First-principles data

SbPOCl8 in Pnma, at 0.5 GPa / r2SCAN+D3(BJ) / length of lattice vector a: 16.06 Å / lattice parameter b: 7.880 Å / c-axis length: 8.726 Å / density ρ: 2.720 g/cm^3 / mean NN distance: 2.074 Å / distance from antimony to the closest atom in its first coordination shell: 2.162 Å [experiment: SbPOCl8 (Pnma): a = 16.42, b = 8.06, c = 8.93 Å (diffraction, on the paper's own axes)]
Ni1 Sb4 Te7 in P-3m1, at a pressure of 4 GPa / optPBE-vdW (remark: doubtful: the average over energy may be far from the value at the Fermi level itself, and can even change the other way) / D(E) averaged from about 0.4 eV below to about 0.4 eV above E_F: 0.470 states/eV per atom
Au5 Cl2 P1 S4 in Cm, in the Ag5PS4Cl2 lattice / HSE06 hybrid DFT / calculated E_g^dir: 2.057 eV
body-centered cubic Ag, uniaxial [001] strain of +2.4% / HSE06 hybrid DFT / calculated band gap: 0.00 eV [experiment: unstrained Ag (Fm-3m): band gap = 0 eV (a metal, no gap)]
Cd2 Pb3 Se2 Te3 in R3m / PET-OMat-S (machine-learned potential) / lowest zone-center optical phonon frequency (negative if imaginary): 11.60 cm⁻¹
Al2 Cu2 Nb2 Ni1 Pt1 in P-4m2 / r2SCAN meta-GGA / single-crystal elastic constant C33: 220.6 GPa / single-crystal elastic constant C44: 69.16 GPa / Voigt-Reuss-Hill Poisson ratio ν_VRH: 0.389 / longitudinal sound velocity v_l (polycrystalline): 5.232 km/s / transverse acoustic velocity v_T in polycrystalline form: 2.230 km/s / elastic Debye temperature θ_D: 309.4 K
H1 Li2 P1 S4 in P1 / DFT (PBEsol) / volume per atom: 18.1 Å³/atom
Pt1 Rh3 V2 in Cmmm, +3% shear, axes [010] and [001] / r2SCAN meta-GGA / D(E) averaged from about 0.2 eV below to about 0.2 eV above E_F: 0.926 states/eV per atom / strain energy: 5.107 meV/atom / τ_shear: 3.960 GPa
Li7Cu in C2/m / DFT (PBEsol) (remark: without LO-TO splitting) / top zone-centre optical mode: 370 cm⁻¹
Cd1 Co1 Cs1 H6 in P312, at a pressure of 6 GPa / HSE06 hybrid DFT (remark: doubtful) / electron effective mass m*: 1.07 m0
Br1 Rh1 Te1 in P3m1 / DD-RSH-CAM / calculated E_g^dir: 2.133 eV
C2 Pd2 Pt1 in C2, (010)-plane biaxial strain: -4.5%, cell clamped out of plane / r2SCAN meta-GGA / mean NN distance: 1.996 Å / distance from palladium to the closest atom in its first coordination shell: 1.979 Å / maximum distance from Pd to its first-shell neighbors: 2.138 Å
Ga1 Ni4 Sb1 Zr2 in P-3m1 / DFT (PBEsol) / lowest zone-center optical phonon frequency (negative if imaginary): 102.9 cm⁻¹
Al1 Ni3 Si2 in P4/mmm, at a pressure of 2.5 GPa / DFT-LDA / calculated band gap: 0.00 eV
La2 W1 in I4/mmm / HSE03 / calculated band gap: 0.00 eV
Ag1 Cs2 F6 Rh1 in Fm-3m / LAK / electron effective mass m*: 1.07 m0